r²SCANh run on hexagonal GdScO3 in No. 185 finished: mean atomic volume = 13.7 Å³/atom; vs measured: GdScO3 (Pnma): volume = 12.47 Å³/atom (diffraction)
r²SCAN+rVV10 run on hexagonal Ho3Rh2In4 in No. 174 finished: mean atomic volume = 21.7 Å³/atom
r2SCAN meta-GGA run on orthorhombic BaMgZn2 in No. 62 finished: mean atomic volume = 26.9 Å³/atom
HSE06+D3 run on tetragonal CuZn2InSe4 in No. 121 finished: mean atomic volume = 22.9 Å³/atom
HSE06 hybrid DFT run on monoclinic AsIO5 in No. 9 finished: mean atomic volume = 15.7 Å³/atom
r2SCAN meta-GGA run on tetragonal ordered CdTe0.25Se0.25S0.5 in No. 121 finished: mean atomic volume = 28.5 Å³/atom
HSE06 hybrid DFT run on rhombohedral Sr6ScGa(BO3)6 in No. 148 finished: mean atomic volume = 11.9 Å³/atom
r2SCAN meta-GGA run on rhombohedral TiW4 in No. 166 finished: mean atomic volume = 15.8 Å³/atom
optB86b-vdW run on orthorhombic HoB in No. 63 finished: mean atomic volume = 17.4 Å³/atom
r2SCAN meta-GGA run on rhombohedral InSiS3 in No. 148 finished: mean atomic volume = 22.8 Å³/atom
HSE06 hybrid DFT run on rhombohedral InGeS3 in No. 148 finished: mean atomic volume = 25.0 Å³/atom
HSE06 hybrid DFT run on monoclinic Cu2ZnSiSe2S2 in No. 5 finished: mean atomic volume = 19.9 Å³/atom
HSE06 hybrid DFT run on diaspore-type GaO(OH) finished: mean atomic volume = 8.2 Å³/atom; vs measured: volume = 8.22 Å³/atom (293 K, diffraction)
r²SCAN+rVV10 run on orthorhombic Zr3ZnN in No. 63 finished: mean atomic volume = 17.0 Å³/atom
r2SCAN meta-GGA run on CsV2I6 in P-31m finished: mean atomic volume = 44.8 Å³/atom
DFT (PBEsol) run on MnP-type CrP in Pnma finished: mean atomic volume = 11.7 Å³/atom; vs measured: volume = 12.47 Å³/atom (diffraction)